Calculated properties

At the hybrid DFT (HSE06) level, La5YSc4Al5SiO23N (C2) shows a computed direct band gap of 3.65 eV and a computed energy gap including spin-orbit interaction of 3.61 eV.
At the hybrid DFT (HSE06) level, Cs12(HF)(SH)6(SeH)4Te (Pm) shows a computed direct band gap of 3.38 eV and a computed energy gap including spin-orbit interaction of 3.24 eV.
At the hybrid DFT (HSE06) level, the cesium tin oxide Cs2SnO3 (Cmc2_1) shows a computed direct band gap of 3.87 eV and a mass per unit volume of 4.68 g/cc.
According to hybrid DFT (HSE06), the lutetium scandium oxide Lu3ScO6 (R-3) has a computed direct band gap of 5.95 eV.
According to hybrid DFT (HSE06), Cs4TiSiAs4 (I222) has a computed direct band gap of 1.39 eV and a computed energy gap including spin-orbit interaction of 1.29 eV.
At the hybrid DFT (HSE06) level, the lutetium zinc selenide Lu2ZnSe4 (Fd-3m) shows a computed direct band gap of 1.11 eV and a computed energy gap including spin-orbit interaction of 0.94 eV.
At the hybrid DFT (HSE06) level, K2Si2O5 (I4/mcm) shows a computed direct band gap of 4.94 eV.
At the hybrid DFT (HSE06) level, the barium thorium telluride Ba2ThTe4 (I-42d) shows a computed direct band gap of 1.75 eV and a computed energy gap including spin-orbit interaction of 1.56 eV.
According to hybrid DFT (HSE06), ordered W0.5Mo0.5Te2 (P-6m2) has a computed direct band gap of 1.28 eV and a computed energy gap including spin-orbit interaction of 0.85 eV.
At the hybrid DFT (HSE06) level, the lithium calcium sulfide Li2CaS2 (P-3m1) shows a computed direct band gap of 5.21 eV.
Measurements on Ta2O5 (Amm2) find a band gap of 4.0 eV (powder, diffuse reflectance). Measurements on Ta2O5 (phase not stated) find a band gap of 4.0 eV (approximate). Measurements on Ta2O5 (α, tetragonal) find a density of 8.53 g/cm³ (X-ray). According to hybrid DFT (HSE06), Ta2O5 (I-4) has a computed direct band gap of 4.51 eV, a computed energy gap including spin-orbit interaction of 4.41 eV, a mass per unit volume of 7.67 g/cc and a ΔE vs. competing phases of -120 meV atom⁻¹.
According to hybrid DFT (HSE06), the lead tin iodide PbSn2I6 (P-31m) has a computed direct band gap of 2.61 eV, a mass per unit volume of 4.78 g/cc and a ΔE vs. competing phases of 1 meV atom⁻¹.
According to hybrid DFT (HSE06), KB4CN3 (P-6m2) has a computed direct band gap of 2.41 eV.
At the hybrid DFT (HSE06) level, the strontium indium phosphide SrIn2P2 (P6_3/mmc) shows a computed direct band gap of 1.02 eV and a computed energy gap including spin-orbit interaction of 1.02 eV.
According to hybrid DFT (HSE06), PbHg10RuSe4S8 (P1) has a computed direct band gap of 1.23 eV.
At the hybrid DFT (HSE06) level, the mercury gallium oxide Hg5Ga6O14 (Cmc2_1) shows a computed direct band gap of 1.54 eV.
At the hybrid DFT (HSE06) level, Al2CO (Pna2_1) shows a computed direct band gap of 4.42 eV.
At the hybrid DFT (HSE06) level, the magnesium nickel oxide MgNiO2 (P4/mmm) shows a computed direct band gap of 5.04 eV, a mass per unit volume of 5.22 g/cc and a ΔE vs. competing phases of -4 meV atom⁻¹.
At the hybrid DFT (HSE06) level, GaV4Te4Se4 (F-43m) shows a computed direct band gap of 1.22 eV.
At the hybrid DFT (HSE06) level, RuPSe (P21/c) shows a computed direct band gap of 2.18 eV and a computed energy gap including spin-orbit interaction of 2.01 eV.
At the hybrid DFT (HSE06) level, the silver cadmium aluminum selenide AgCd2AlSe4 (I-42m) shows a computed direct band gap of 1.86 eV.
At the hybrid DFT (HSE06) level, Ca2Ge (Fm-3m) shows a computed direct band gap of 1.08 eV and a computed energy gap including spin-orbit interaction of 0.99 eV.
According to hybrid DFT (HSE06), Tl2Si3O7 (P-42_1m) has a computed direct band gap of 4.32 eV.
At the hybrid DFT (HSE06) level, the aluminum iridium tantalum oxide AlIrTa2O8 (Cmm2) shows a computed direct band gap of 3.04 eV, a mass per unit volume of 9.17 g/cc and a ΔE vs. competing phases of 33 meV atom⁻¹.
Measurements on Bi2O3 (P21/c) find an optical gap of 2.79 eV (at an unstated temperature, by diffuse reflectance, on a powder of microrods). Measurements on Bi2O3 (α, P21/c) find a density of 9.2 g/cm³ (directly measured density). Measurements on Bi2O3 (β, tetragonal, P-421c) find a band gap of 2.58 eV. According to hybrid DFT (HSE06), HP-Bi2O3 has a computed direct band gap of 2.73 eV, a computed energy gap including spin-orbit interaction of 2.62 eV, a mass per unit volume of 9.48 g/cc and a ΔE vs. competing phases of 51 meV atom⁻¹.
At the hybrid DFT (HSE06) level, Na2NbSbO6 (R3) shows a computed direct band gap of 4.52 eV.
At the r2SCAN+rVV10 level, HfTe8 (R-3) shows a computed direct band gap of 0.72 eV.
At the hybrid DFT (HSE06) level, BaSr8Mo3O18 (P1) shows a computed direct band gap of 3.67 eV.
According to hybrid DFT (HSE06), Ca2GeO4 (Pnma) has a computed direct band gap of 5.54 eV.
At the hybrid DFT (HSE06) level, the barium tin sulfide Ba3SnS5 (P4/ncc) shows a computed direct band gap of 2.96 eV and a computed energy gap including spin-orbit interaction of 2.97 eV.
Experimentally, Hf3N4 (cubic (c-Hf3N4), I-43d) has a band gap of 1.8 eV. Experimentally, Hf3N4 (cubic Th3P4 type, I-43d) has a band gap of 1.8 eV (nearly direct; spectroscopy combined with theory, soft X-ray spectroscopy). According to hybrid DFT (HSE06), spinel Hf3N4 has a computed direct band gap of 2.10 eV and a computed energy gap including spin-orbit interaction of 1.94 eV.
At the hybrid DFT (HSE06) level, the lithium lanthanum tungsten oxide Li3La3W2O12 (Ia-3d) shows a computed direct band gap of 4.70 eV.